Computed values

r2SCAN meta-GGA run on hexagonal Co₅Fe₄Ga (P6₃/mmc) finished: atomic volume = 12 Å³ per atom
r2SCAN meta-GGA run on cubic Co₂HfTa (Fm-3m), non-spin-polarized finished: ΔH_f = -0.1 eV/atom
HSEsol run on Cs2Ba3SnCl4 (Immm) finished: computed bandgap = 0.3 eV
r2SCAN meta-GGA run on α-LiMgP finished: crystal density = 1.93 g/cm^3, signed distance to the hull of all other phases (positive above) = -89 meV/atom, crystal binding energy relative to isolated atoms = 3.13 eV/atom
HSE06 hybrid DFT run on tetragonal GeHg₂Te₄ (I-4) finished: computed E_g^dir = 0.79 eV [observed: band gap 0.4 eV (polycrystal, Goldsmid-Sharp estimate from the measured Seebeck maximum)]
r²SCAN+rVV10 run on monoclinic BiHgLi₃S₄ (Cm) finished: ΔH_f = -0.9 eV/atom
r2SCAN meta-GGA run on rhombohedral La₂MgO₆Zr (R-3) finished: ΔH_f = -3.6 eV/atom
r2SCAN meta-GGA run on orthorhombic As₂BaMn (Imm2) finished: atomic volume = 26 Å³ per atom
r2SCAN meta-GGA run on monoclinic Cu₂La₂O₅ (P2/c) finished: crystal density = 6.85 g/cm^3, signed distance to the hull of all other phases (positive above) = 67 meV/atom, crystal binding energy relative to isolated atoms = 5.65 eV/atom
HSE06 hybrid DFT run on monoclinic Ca₂O₆SrTe (P2₁) finished: computed bandgap = 5.4 eV
r²SCAN+rVV10 run on orthorhombic Cl₇Na₅Tl₂ (Cmmm) finished: signed distance to the hull of all other phases (positive above) = 38 meV/atom
r2SCAN meta-GGA run on monoclinic SrCaSiO₄ (strontium calcium orthosilicate) (P2₁/c) finished: ΔH_f = -3.3 eV/atom
r2SCAN meta-GGA run on orthorhombic GeLaMn₂N (Cmcm) finished: largest atomic magnetic moment = 3.10 Bohr magnetons, net magnetization = 0.00 T, ferromagnetic stabilization energy relative to the lowest competing magnetic order = -243 meV per magnetic atom
r2SCAN meta-GGA run on rhombohedral Ge₃Rh₂S₃ (R-3) finished: computed bandgap = 0.0 eV
DFT (PBEsol) run on tetragonal O₁₂Pb₂Th₅ (I4/mmm) finished: crystal density = 9.93 g/cm^3
HSE06 hybrid DFT run on tetragonal KCN (potassium cyanide) (I4mm) finished: computed E_g^dir = 6.64 eV
r2SCAN meta-GGA run on tetragonal InPtSc₂ (P4/mmm) finished: ΔH_f = -0.9 eV/atom
HSE06+D3 run on PdAs2O6 (P-31m) finished: ΔH_f = -1.1 eV/atom
r2SCAN meta-GGA run on TbRh2Ge2 (I4/mmm) finished: crystal density = 9.72 g/cm^3, signed distance to the hull of all other phases (positive above) = -43 meV/atom, DOS at E_F = 0.49 per eV per atom
r2SCAN meta-GGA run on tetragonal AgBa₂O₆W (I4/mmm) finished: computed bandgap = 0.0 eV
DFT (PBEsol) run on CoVO(PO4) (C2/c) finished: largest atomic magnetic moment = 2.24 Bohr magnetons, net magnetization = 0.14 T, absolute DOS spin polarization at E_F = 100 %, ferromagnetic stabilization energy relative to the lowest competing magnetic order = -80 meV per magnetic atom
r2SCAN meta-GGA run on tetragonal CuNi₃P₄Sr₂ (P-4m2), non-spin-polarized finished: shear modulus μ = 42 GPa, tensile modulus = 106 GPa
r2SCAN meta-GGA run on tetragonal MgNb₅Zr₄ (P4/mmm) finished: computed bandgap = 0.0 eV
r2SCAN meta-GGA run on LaHgGa (P63mc) finished: magnetic moment = 0.0 μB/atom
r2SCAN meta-GGA run on Ge2O3 (R-3c) finished: ΔH_f = -1.5 eV/atom
HSE06 hybrid DFT run on tetragonal AgGeInSe₄ (I-4) finished: computed E_g^dir = 1.88 eV
vdW-DF-cx run on PtSnBr8 (P2) finished: crystal density = 5.37 g/cm^3
r2SCAN meta-GGA run on rhombohedral Fe₄GaLiO₈ (R3m) finished: computed bandgap = 0.4 eV
r2SCAN meta-GGA run on LiRu4B4 (P42/n), no spin finished: atomic volume = 12 Å³ per atom
r²SCANh run on monoclinic As₂O₇Sn (P2₁/c) finished: magnetic moment = 0.0 μB/atom
r2SCAN meta-GGA run on Ta3Mn8Al5 (P4/mmm) finished: magnetic moment = 1.3 μB/atom
r2SCAN meta-GGA run on triclinic K₃O₃Rh (P-1) finished: ΔH_f = -1.3 eV/atom